Compound & Space group & Case & Theory & Remark & Result & experiment \\
\hline
GaAlTe3 & #36 & - & MACE-MPA-0+D3(BJ) (machine-learned potential) & - & atomic volume 28.4 Å3/atom & - \\
Hf2CuH2 & #139 & - & HSE06 & doubtful: it relaxed to a cell whose proportions differ from the given one's by over 8% & elastic constant C33 191.5 GPa; elastic constant C44 55.36 GPa; Poisson's ratio (Voigt–Reuss–Hill average) 0.341; longitudinal sound velocity vl (polycrystalline) 4.255 km/s; isotropic aggregate VS 2.090 km/s; θD from elastic constants 304.7 K & - \\
Mg3HgTe4 & #215 & - & PET-OMAD-S (machine-learned potential) & - & atomic volume 33.6 Å3/atom & - \\
Mg2Pd3Sb & P-3m1 & +1.2% biaxial strain in the (0001) plane & HSE06 & doubtful & strain energy 3.298 meV per atom & - \\
Y2ZnSb & #38 & - & PBEsol & - & E_form -0.77 eV/atom & - \\
Co2ZrGe2 & I4/mmm & -1.6% biaxial strain in the (110) plane & r2SCAN+rVV10 & - & atomic volume 14.0 Å3/atom & - \\
orthorhombic iron disulfide & - & P = 4 GPa & r2SCAN & - & K0 175 GPa & FeS2 (marcasite, Pnnm) at ambient pressure: bulk modulus = 146.5 GPa (298 K, DAC XRD compression) \\
NbWMo4 & #156 & - & BEEF-vdW & - & electronic density of states near the Fermi level (within about 0.2 eV) 0.505 states/eV per atom & - \\
cubic lanthanum dihydride & - & +3% equibiaxial strain in (110), other strain components zero & r2SCAN+D4 & - & electronic density of states near the Fermi level (within about 0.2 eV) 0.317 states/eV per atom; average band velocity magnitude at EF 5.176 10⁵ m/s; intraband plasma frequency ωp (isotropic average) 3.851 eV; product of resistivity and electron mean free path, averaged over directions 17.91 10⁻¹⁶ Ω m²; strain energy 12.78 meV per atom; mean in-plane normal stress in the tension-positive convention 4.295 GPa & LaH2 (Fm-3m): plasma energy = 3.88 eV (film, ellipsometry) \\
Na2Rh & #225 & P = 2 GPa & SCAN & - & net spin moment 0.33 Bohr magnetons per atom & - \\
Ta2Nb3Ge & #166 & - & r2SCAN & - & intrinsic resistivity at 300 K 64.1 micro-ohm cm & - \\
CaScTiPt2 & #119 & - & r2SCAN+SOC & - & atomic volume 21.1 Å3/atom & - \\
Ba4Zn2As3P & #8 & - & PBEsol & - & E_form -0.96 eV/atom & - \\
In3GaBi4 & I-42m & - & r2SCAN & - & atomic volume 36.8 Å3/atom & - \\
barium zirconate & #140 & (001) biaxial strain, ε = +3% & HSE06 & - & calculated minimum direct energy gap 4.520 eV & unstrained BaZrO3 (cubic perovskite, Pm-3m): smallest direct gap = 4.86 eV (UV-visible transmittance) \\
Cs2BaMg2S4 & #12 & - & PBEsol & - & K0 22 GPa & - \\